First-principles data

- KZnP in P$\bar{6}$m2, no. 187: LAK atomic volume 24.7 Å^3/atom; vs expt.: KZnP (P63/mmc): volume = 24.48 Å³/atom (diffraction)
- BaPtSb in P6$_{3}$/mmc, no. 194: r²SCAN formation energy -1.09 eV per atom
- MnTcI3Br3 in P1: r²SCAN+U maximum local moment m$_{max}$ 4.52 Bohr magnetons, μ_0M_s 0.00 T, magnetic energy difference ΔE = E$_{other}$ − E$_{FM}$ (lowest-energy other order) -14.1 meV per magnetic atom
- Ca$_{2}$NCl (calcium nitride chloride) in R$\bar{3}$m, no. 166: G₀W₀@r²SCAN, before the exciton calculated G₀W₀ quasiparticle gap (excitonic effects neglected) 4.19 eV
- Ba2MgFeO6 in Fm-3m: r²SCAN atomic volume 12.6 Å^3/atom
- BaB2O4 in P21/c: the Bethe-Salpeter equation (on r²SCAN's bands) BSE binding energy of the lowest singlet exciton 1.484 eV, energy difference ΔE between the first non-dark singlet state and the lowest singlet state 328 meV, energy of the lowest singlet exciton relative to the lowest triplet 159.7 meV
- NaBH$_{4}$ (sodium borohydride) in R$\bar{3}$m, no. 166: PBE formation energy -0.33 eV per atom; vs expt.: NaBH4 (Fm-3m): formation enthalpy = -191.84 kJ/mol (single crystal, 298.15 K, solution calorimetry)
- alpha-vanadyl sulfate: r²SCAN+rVV10 (remark: the magnetic order is undecided) maximum local moment m$_{max}$ 0.71 Bohr magnetons, μ_0M_s 0.15 T, magnetic energy difference ΔE = E$_{other}$ − E$_{FM}$ (lowest-energy other order) 0.0 meV per magnetic atom
- LiPdCuAu in P4/nmm, no. 129, spin-restricted: r²SCAN calculated bandgap 0.00 eV
- NaLi4Cl5 in C2/m: r²SCAN calculated bandgap 6.85 eV
- CrO$_{2}$·H$_{2}$O in P1, no. 1: HSE06 calculated smallest direct gap 2.48 eV
- rock-salt lithium bromide, spin-restricted: r²SCAN bulk modulus K 28 GPa; vs expt.: LiBr (Fm-3m): bulk modulus = 23 GPa (298 K)
- Ti3Cu4 in I4/mmm: r²SCAN formation energy -0.14 eV per atom; vs expt.: formation enthalpy = -68 kJ/mol (calorimetry)
- Zn2AuGaO4 in R-3m: r²SCAN net magnetization 0.00 μB/atom
- ZrTiTaB$_{6}$ in P6$_{3}$/mmc, no. 194: r²SCAN density ρ 7.64 g/cc, E$_{compound}$ − E$_{competing}$ phases 22 meV per atom, cohesive energy 7.12 eV per atom, DOS at E$_{F}$ 0.17 per eV per atom
- MnI2·2H2O in I-4m2: r²SCAN+rVV10 net magnetization 0.00 μB/atom